We ran PET-OMAD-S (machine-learned potential) on tetragonal Al2CO (P-4m2) and found that its elastic stiffness coefficient c44 is 113.0 GPa, its ν (Hill average) is 0.299, its polycrystalline longitudinal sound velocity is 8.536 km/s, its polycrystalline transverse sound velocity is 4.567 km/s and its Debye temperature from elastic constants is 681.9 K.

We ran PBEsol on rhombohedral Na4ZnAsP (R3m) and found that its directional harmonic mean hole mass ⟨1/m_h*⟩⁻¹ is 0.714 m0, its Voigt–Reuss–Hill shear modulus is 11.81 GPa, its VRH-averaged elastic modulus E is 30.44 GPa, its highest phonon frequency at q = 0 for the cell used in the calculation is 401.7 cm-1, its ΔE_mix vs. R-3m Na4ZnAs2 and R-3m Na4ZnP2 is 1.360 meV atom⁻¹ and its ν (Hill average) is 0.289.

We ran Stillinger-Weber (force field) on monoclinic Zn2Cd2SSe2Te (Cm) and found that its polycrystalline transverse sound velocity is 2.328 km/s and its Debye temperature from elastic constants is 262.4 K.

When hexagonal CaAu5 intermetallic (P6/mmm) is calculated with MS-B86bl, the average volume per atom is 20.3 Å3/atom.

We ran r2SCAN on tetragonal CsKCa2Sb2 (cesium potassium calcium antimonide) (P4mm) and found that its lattice parameter a is 5.402 angstrom, its c is 8.559 angstrom, its D_calc is 3.296 g/cm3, its average nearest-neighbour interatomic distance is 3.371 angstrom and its average distance between K and its 14 nearest neighbours is 4.230 angstrom.

When tetragonal KRbS (potassium rubidium sulfide) (P4_2/mmc) is calculated with PBEsol+D3, the calculated lowest direct band-gap energy E_dir is 2.318 eV.

When trigonal HfZrMoTe6 (hafnium zirconium molybdenum telluride) (P3m1) is calculated with rVV10, the min. optical phonon freq. at Γ (imag. as negative) is 21.34 cm-1.

We ran HISS on Co2NiIn3 (P4/mmm) and found that its density of electronic states g(E) within roughly 0.4 eV on either side of the Fermi level is 0.217 states/eV per atom, its spin polarisation in the vicinity of the Fermi level is -12.78 % and its max. atomic spin moment m_s is 1.947 Bohr magnetons.

When Ti6Al3CN2 (Cm) is calculated with HSE06, the formation energy per atom is -1.12 eV per atom.

We ran PET-OMat-S+D3(BJ) (machine-learned potential) on tetragonal ordered Mg0.25Zn0.75O (I-42m) (+1% uniaxial strain along [100]) and found that its average volume per atom is 12.1 Å3/atom.

When cubic MnCoPtAl intermetallic (F-43m) is calculated with RPA@PBEsol (remark: doubtful: it includes the strain energy of another functional's geometry), the formation energy per atom is -0.61 eV per atom.

We ran HSE06 on PdNiGe (P4/nmm) (-0.75% biaxial strain in the (110) plane) and found that its density of electronic states g(E) within roughly 0.2 eV on either side of the Fermi level is 0.130 states/eV per atom, its E_strain is 1.616 meV atom⁻¹ and its direction-averaged in-plane stress σ_ip (positive for tension) is -2.640 GPa.

When hexagonal SrCaOTe (P6_3mc) is calculated with HSE06, the Debye temperature from elastic constants is 232.3 K.

We ran r2SCAN on trigonal In3Al3PAs5 (P3m1) and found that its effective mass of electrons is 0.10 m0.

We ran r2SCAN on orthorhombic CrB and found that its longest B–neighbour distance in the first coordination sphere is 1.770 angstrom.

We ran rVV10 on AgGaP2Se2S4 (P1) and found that its average volume per atom is 22.5 Å3/atom.

We ran HSE06 on tetragonal IrCu8 intermetallic (I4/mmm) and found that its calculated energy gap is 0.00 eV.

When orthorhombic ordered Ge0.8Sn0.2Te (Immm) is calculated with HSE06, the average volume per atom is 27.6 Å3/atom.

When rhombohedral BaSr2Tl3Sn3H3 (R3) is calculated with PBEsol, the min. optical phonon freq. at Γ (imag. as negative) is 38.01 cm-1.

When tetragonal MgBe2ZnS4 (magnesium beryllium zinc sulfide) (P-42m) (+2% biaxial strain in the (001) plane) is calculated with B3PW91, the calculated lowest direct band-gap energy E_dir is 4.628 eV, the E_strain is 4.520 meV atom⁻¹ and the direction-averaged in-plane stress σ_ip (positive for tension) is 2.113 GPa.

We ran LDA on monoclinic AlGa3TiO8 (aluminum gallium titanium oxide) (Cm) (remark: doubtful: it includes the strain energy of another functional's geometry) and found that its ΔE_mix vs. C2/m Ga4TiO8 and C2/m Al4TiO8 is -0.494 meV atom⁻¹.

We ran r2SCAN on monoclinic In6Bi3Te2Se (C2/m) and found that its D_calc is 7.716 g/cm3, its average nearest-neighbour interatomic distance is 3.024 angstrom, its lattice parameter a is 13.76 angstrom, its lattice constant b is 6.209 angstrom, its c is 8.748 angstrom and its cell angle beta (conventional cell) is 108.2 degrees.

We ran PBEsol on SeO2 (Ama2) and found that its average volume per atom is 15.0 Å3/atom. Experiment gives SeO2 (P42/mbc) a volume of 14.58 Å³/atom (139 K, diffraction).

We ran PBEsol on trigonal Pt3CuAl2 intermetallic (P3m1) (+2.4% biaxial strain in the (0001) plane) (remark: without LO-TO splitting) and found that its ω_max(Γ) is 390 cm-1.